formula, symmetry, system, experimental value, functional, remark, result
Ge4SSe3, Pm, -, -, rev-vdW-DF2, doubtful, hole mass (harmonic mean over directions) 0.520 m_e
monoclinic As₃SbSeTe₅, Cm, -, -, GGA-PBEsol, doubtful: the gap is so narrow that the bands may be inverted, hole mass (harmonic mean over directions) 0.084 m_e
cubic TiSiO₄ (titanium orthosilicate), F-43m, -, -, GGA-PBEsol, doubtful, hole mass (harmonic mean over directions) 1.635 m_e
rhombohedral AlGaO₃, R32, -, -, r2SCAN meta-GGA, doubtful, hole mass (harmonic mean over directions) 1.536 m_e
orthorhombic ordered TiSi₀.₅Ge₀.₅O₄, Imm2, -, -, LAK, -, hole mass (harmonic mean over directions) 1.627 m_e
PbTiO4, Cmmm, +2.4% biaxial strain in the (001) plane, -, GGA-PBEsol, -, hole mass (harmonic mean over directions) 1.845 m_e
2H-silicon carbide, P6₃mc, uniaxially strained by -1.5% along [0001], "SiC (6H, P63mc): hole mass = 1 m_e (p-type, Hall measurements)", DFT-LDA, -, "hole mass (harmonic mean over directions) 0.636 m_e; energy relative to the unstrained cell 4.096 meV/atom; uniaxial stress, positive in tension -8.722 GPa"
trigonal TiSi₃O₈, P3m1, ε_biax = +4.5% in the (10-10) plane, -, GLLB-SC, -, hole mass (harmonic mean over directions) 1.676 m_e
orthorhombic ordered HfSn₀.₅Si₀.₅O₄, Cmm2, ε_biax = -0.75% in the (010) plane, -, GGA-PBE, -, "hole mass (harmonic mean over directions) 2.031 m_e; energy relative to the unstrained cell 2.309 meV/atom; mean in-plane stress, positive in tension -4.030 GPa"
orthorhombic TaSbO₅, Amm2, -, -, GGA-PBEsol, -, hole mass (harmonic mean over directions) 1.992 m_e
orthorhombic Zr₂PbSnO₆, Pmm2, -, -, DFT-LDA, -, hole mass (harmonic mean over directions) 0.526 m_e
orthorhombic CsPbBr₃ (cesium lead bromide), Amm2, uniaxially strained by -1.2% along [010], unstrained CsPbBr3 (Pnma): hole mass = 0.26 m_e (angle-resolved photoelectron spectroscopy), GGA-PBEsol, -, "hole mass (harmonic mean over directions) 0.210 m_e; energy relative to the unstrained cell 0.614 meV/atom; uniaxial stress, positive in tension -0.375 GPa"
monoclinic Au₆AgRbS₄, Cm, uniaxially strained by -1% along [010], -, GGA-PBE, -, "hole mass (harmonic mean over directions) 2.007 m_e; energy relative to the unstrained cell 1.344 meV/atom; uniaxial stress, positive in tension -1.494 GPa"
tetragonal SnAl₂SrO₆, I-42m, -, -, GGA-PBEsol, -, hole mass (harmonic mean over directions) 1.098 m_e
monoclinic ordered Sn₀.₅Si₀.₅O₂, C2, ε_biax = +2.4% in the (010) plane, -, mBJ, -, hole mass (harmonic mean over directions) 2.646 m_e
HfSiC2, P63mc, -, -, AM05, -, hole mass (harmonic mean over directions) 0.391 m_e